DFT results

rhombohedral BiAlO3 (space group R3c), Sb substituting for Bi, 7.14% Sb by hybrid DFT (HSE06) → a-axis length 5.368 Å, length of lattice vector c 13.41 Å, mean distance between the dopant and its 6 nearest neighbours 2.371 Å, ΔV/V (per-atom volumes) 0.334 %
Ca2PtSi (space group R3m), Al substituting for Pt, 1 in 7 by DFT (r2SCAN) → a-axis length 4.180 Å, length of lattice vector c 22.80 Å, mean distance between the dopant and its 3 nearest neighbours 2.444 Å, ΔV/V (per-atom volumes) 0.175 %
Pt4AgTe8 (space group I-4m2, tetragonal), Cl substituting for Te (4-fold site), 1 in 16 by DFT (r2SCAN) → a-axis length 8.032 Å, length of lattice vector c 11.32 Å, mean distance between the dopant and its 4 nearest neighbours 2.851 Å, ΔV/V (per-atom volumes) -0.427 %
Ru2Ge3 (space group P-4c2, tetragonal), Ti substituting for Ru (site 1 of 3), 1 in 16 by DFT (r2SCAN) → a-axis length 5.769 Å, length of lattice vector c 9.254 Å, mean distance between the dopant and its 6 nearest neighbours 2.576 Å, ΔV/V (per-atom volumes) 0.894 %
W2Mo5CrN8 (space group P3m1, trigonal), C substituting for N (site 5 of 8), 4.17% C by DFT (r2SCAN) → a-axis length 2.829 Å, length of lattice vector c 22.62 Å, mean distance between the dopant and its 6 nearest neighbours 2.153 Å, ΔV/V (per-atom volumes) 0.151 %
C11b Cr2Al (space group I4/mmm), Zr substituting for Cr, 1 in 18 by DFT (r2SCAN) → a-axis length 2.979 Å, length of lattice vector c 8.666 Å, mean distance between the dopant and its 4 nearest neighbours 2.540 Å, ΔV/V (per-atom volumes) 3.830 %
Sn4PtS9Se (space group Cm) by r2SCAN+D3(BJ) → a-axis length 22.20 Å, lattice constant b 3.658 Å, length of lattice vector c 8.659 Å, ρ_calc 5.076 g/cm^3, mean nearest-neighbour distance 2.508 Å, conventional unit cell angle β 105.1 °
Cr3C2 (chrome carbide) (space group Cmcm, orthorhombic) by DFT (r2SCAN) → a-axis length 2.810 Å, lattice constant b 9.174 Å, length of lattice vector c 6.840 Å
Y8As3Te4Se (space group R-3m), Lu substituting for Y (next to 3 As and 3 Te), 1 in 16 by DFT (r2SCAN) → a-axis length 8.378 Å, length of lattice vector c 21.16 Å, mean distance between the dopant and its 6 nearest neighbours 2.963 Å, ΔV/V (per-atom volumes) -0.433 %
ordered Cd0.5Zn0.5O (space group Pna21, orthorhombic) by DFT (r2SCAN) → a-axis length 5.895 Å, lattice constant b 6.891 Å, length of lattice vector c 5.452 Å
Ti2IrCo (space group R-3m, rhombohedral), Rh substituting for Co, 1 in 8 by DFT (r2SCAN) → a-axis length 4.327 Å, length of lattice vector c 10.60 Å, mean distance between the dopant and its 8 nearest neighbours 2.686 Å, ΔV/V (per-atom volumes) 0.575 %
CdHg4Zn3Te8 (space group Cmm2, orthorhombic), Cu substituting for Zn (site 2 of 2), 1 in 6 by DFT (r2SCAN) → a-axis length 9.011 Å, lattice constant b 9.040 Å, length of lattice vector c 12.74 Å, mean distance between the dopant and its 4 nearest neighbours 2.601 Å, ΔV/V (per-atom volumes) -1.018 %
Ti2Nb2GaC3 (space group P63/mmc), Zr substituting for Ti, 8.33% Zr by DFT (r2SCAN) → a-axis length 3.132 Å, length of lattice vector c 23.63 Å, mean distance between the dopant and its 3 nearest neighbours 2.250 Å, ΔV/V (per-atom volumes) 0.908 %
TaCo3Al2 (space group P4/mmm) by DFT (r2SCAN) → a-axis length 2.785 Å, length of lattice vector c 9.367 Å, ρ_calc 9.407 g/cm^3, mean nearest-neighbour distance 2.478 Å, mean separation ⟨d⟩ between cobalt and its 8 closest neighbors 2.517 Å
CuAl3P2Se2 (space group P-4m2, tetragonal), Sn substituting for P, 1 in 8 by DFT (r2SCAN) → a-axis length 3.914 Å, length of lattice vector c 11.27 Å, mean distance between the dopant and its 4 nearest neighbours 2.571 Å, ΔV/V (per-atom volumes) 2.457 %
Ir2CuZn5 (space group I4/mmm, tetragonal) by DFT (r2SCAN) → a-axis length 5.341 Å, length of lattice vector c 7.456 Å
Sc3S2 (space group R-3m, rhombohedral) by DFT (r2SCAN) → a-axis length 3.592 Å, length of lattice vector c 26.30 Å, ρ_calc 3.373 g/cm^3, mean nearest-neighbour distance 2.587 Å, shortest interatomic distance d_min 2.583 Å
Rb5AgO2Te (space group P4/mmm, tetragonal) by DFT (r2SCAN) → a-axis length 5.657 Å, length of lattice vector c 9.599 Å
Mg2InAl3O8 (space group C2/m, monoclinic) by DFT (r2SCAN) → a-axis length 10.09 Å, lattice constant b 5.771 Å, length of lattice vector c 5.928 Å
Na2PSe3 (space group Cmce, orthorhombic), S substituting for P, 1 in 4 by DFT (PBEsol) → a-axis length 11.60 Å, lattice constant b 13.16 Å, length of lattice vector c 7.926 Å, mean distance between the dopant and its 4 nearest neighbours 2.359 Å, ΔV/V (per-atom volumes) -0.869 %
MgV2O4 (space group I41/amd), Hf substituting for V, 1 in 8 by DFT (r2SCAN) → a-axis length 5.959 Å, length of lattice vector c 8.558 Å, mean distance between the dopant and its 6 nearest neighbours 2.077 Å, ΔV/V (per-atom volumes) 3.388 %
CuInHfO4 (space group Pmc21, orthorhombic), Ti substituting for Hf, 1 in 4 by DFT (r2SCAN) → a-axis length 3.175 Å, lattice constant b 9.982 Å, length of lattice vector c 5.472 Å, mean distance between the dopant and its 6 nearest neighbours 2.023 Å, ΔV/V (per-atom volumes) -2.107 %
Sc2In3GaN6 (space group Cm, monoclinic), As substituting for N (site 6 of 6), 1 in 24 by DFT (r2SCAN) → a-axis length 10.22 Å, lattice constant b 4.637 Å, length of lattice vector c 6.503 Å, mean distance between the dopant and its 6 nearest neighbours 2.514 Å, ΔV/V (per-atom volumes) 4.692 %
AuInBi (space group P63mc, hexagonal) by DFT (PBEsol) → a-axis length 4.490 Å, length of lattice vector c 8.934 Å, ρ_calc 11.09 g/cm^3, mean nearest-neighbour distance 2.841 Å, shortest interatomic distance d_min 2.801 Å
Ti3Au5 (space group P4/mmm, tetragonal), Nb substituting for Ti (next to 10 Au), 8.33% Nb by DFT (r2SCAN) → a-axis length 3.438 Å, length of lattice vector c 11.53 Å, mean distance between the dopant and its 10 nearest neighbours 2.846 Å, ΔV/V (per-atom volumes) 0.401 %
Nb2MoVS8 (space group P-6m2, hexagonal), Br substituting for S (site 2 of 4), 1 in 24 by r2SCAN+D3(BJ) → a-axis length 3.268 Å, length of lattice vector c 24.24 Å, mean distance between the dopant and its 3 nearest neighbours 2.620 Å, ΔV/V (per-atom volumes) 0.116 %
PdFeCl4 (space group I-4, tetragonal), Al substituting for Fe, 1 in 4 by DFT (r2SCAN) (remark: doubtful) → a-axis length 7.118 Å, length of lattice vector c 6.303 Å, mean distance between the dopant and its 4 nearest neighbours 2.163 Å
Sr2Zn4GaSn3 (space group P-4m2, tetragonal) by DFT (r2SCAN) → a-axis length 4.513 Å, length of lattice vector c 11.39 Å
Ge2PtS2Te2 (space group C2/m) by HSE06+D3 → a-axis length 11.34 Å, lattice constant b 3.694 Å, length of lattice vector c 8.957 Å, ρ_calc 6.551 g/cm^3, mean nearest-neighbour distance 2.432 Å, conventional unit cell angle β 117.0 °
Fe3CoB4 (space group Cm, monoclinic) by DFT (PBEsol) (remark: doubtful) → a-axis length 5.509 Å
Mg3La4Y (space group P4/mmm, tetragonal) by DFT (r2SCAN) → a-axis length 3.958 Å, length of lattice vector c 16.67 Å
Heusler ErPd2In by DFT (PBEsol) → a-axis length 6.676 Å, ρ_calc 11.05 g/cm^3, mean nearest-neighbour distance 2.891 Å, shortest interatomic distance d_min 2.891 Å; vs experimental value: a = 6.686 Å (powder X-ray diffraction)